First-principles data

r2SCAN+rVV10 predicts that SbAsTe₃ in P2₁/m has a modulus of elasticity in shear of 20 GPa and an elastic modulus (E) of 49 GPa. r2SCAN meta-GGA predicts that aragonite-type SrCO₃ has a modulus of elasticity in shear of 33 GPa and an elastic modulus (E) of 85 GPa. In the lab, it shows a shear modulus of 32 GPa (strontianite (aragonite type), single crystal, 298 K, from single-crystal stiffnesses, Brillouin spectroscopy). r2SCAN meta-GGA predicts that Hf₅ScC₆ in P4/mmm has a modulus of elasticity in shear of 169 GPa and an elastic modulus (E) of 408 GPa. r2SCAN+rVV10 predicts that ZrTiO4 in P21 has a modulus of elasticity in shear of 93 GPa and an elastic modulus (E) of 235 GPa. Measurements on ZrTiO4 (alloy, Pbcn) find a Young's modulus of 161 GPa (impulse excitation on ceramics of several porosities). r2SCAN+rVV10 gives Cd₂SrSb₂ in P3̄m1 a modulus of elasticity in shear of 21 GPa and an elastic modulus (E) of 54 GPa. r2SCAN meta-GGA predicts that Al₆Tl₄Na₄Si₆O₂₄BrF in R3 has a modulus of elasticity in shear of 29 GPa and an elastic modulus (E) of 74 GPa. r2SCAN meta-GGA gives Al₃In₄P₇ in I4̄m2 a modulus of elasticity in shear of 41 GPa and an elastic modulus (E) of 104 GPa. r2SCAN meta-GGA predicts that Pd₃Fe₂ in Cmcm has a modulus of elasticity in shear of 43 GPa and an elastic modulus (E) of 120 GPa.